DFT results

With DFT-PBE, we obtain for a neutral Ga monovacancy (VGa) (site 1 of 2) in YGa2N3 (No. 156) (calculated in a cell of 24 atoms) a calculated widest gap near the Fermi level of 0.458 eV and a calculated gap between filled and empty levels of 0.226 eV.
Calculations on a free-standing 2D crystal of MoSSe with DFT-HSE06 yield a calculated widest gap near the Fermi level of 2.193 eV and a calculated gap between filled and empty levels of 2.193 eV.
Calculations on matlockite-type PbFBr with PBE0@PBE yield a calculated widest gap near the Fermi level of 4.200 eV and a calculated gap between filled and empty levels of 4.200 eV.
Calculations on a neutral O monovacancy (VO) in stishovite (SiO2) (No. 136) (calculated in a cell of 24 atoms) with HSE06@PBE yield a calculated widest gap near the Fermi level of 4.845 eV and a calculated gap between filled and empty levels of 4.845 eV. Measurements on undoped SiO2 (P42/mnm) find an optical gap of 8.75 eV (single crystal, 290 K, optical absorption threshold).
With DFT-PBEsol, we obtain for a neutral Al interstitial (Al_i) in ordered In0.5Al0.5Sb (No. 115) (calculated in a cell of 32 atoms) a calculated widest gap near the Fermi level of 0.552 eV and a calculated gap between filled and empty levels of 0.000 eV.
With DFT-PBE, we obtain for a N-on-O substitution (NO) (2-fold site) in orthorhombic BiNbO4 (1/32 substitution) a calculated widest gap near the Fermi level of 1.859 eV and a calculated gap between filled and empty levels of 0.674 eV. As measured, BiNbO4 (Pnna) has an optical gap of 3.08 eV (at an unstated temperature, by diffuse reflectance, on a polycrystal).
Calculations on a neutral Pb monovacancy (VPb) (next to 5 S and 1 Se) in ordered PbS0.8Se0.2 (No. 12) (calculated in a cell of 30 atoms) with DFT-HSE06 yield a calculated widest gap near the Fermi level of 1.194 eV and a calculated gap between filled and empty levels of 0.000 eV.
Calculations on a neutral N interstitial (N_i) in BN (No. 187) (calculated in a cell of 48 atoms) with rSCAN yield a calculated widest gap near the Fermi level of 4.216 eV and a calculated gap between filled and empty levels of 0.000 eV. In experiments on undoped BN (P-6m2), the optical gap is 6.04 eV (deep-UV cryogenic micro-photoluminescence of the exciton).
With r2SCAN+D3(BJ), we obtain for ordered Na0.25Li0.75H (No. 221) a calculated widest gap near the Fermi level of 4.104 eV and a calculated gap between filled and empty levels of 4.104 eV.
With HSE06@PBE, we obtain for a neutral Ge monovacancy (VGe) (5-fold site) in Hf3Ge3N8 (No. 44) (calculated in a cell of 28 atoms) a calculated widest gap near the Fermi level of 2.333 eV and a calculated gap between filled and empty levels of 2.333 eV.
With rVV10, we obtain for a neutral S monovacancy (VS) (site 3 of 6) in monoclinic ferroelectric SnPS3 (calculated in a cell of 40 atoms) a calculated widest gap near the Fermi level of 1.718 eV and a calculated gap between filled and empty levels of 1.718 eV.
Calculations on Sb substituting for Ge in SnGeSi2O8 (Cmmm) (1 in 4) with PW91 yield a calculated widest gap near the Fermi level of 1.648 eV and a calculated gap between filled and empty levels of 0.000 eV.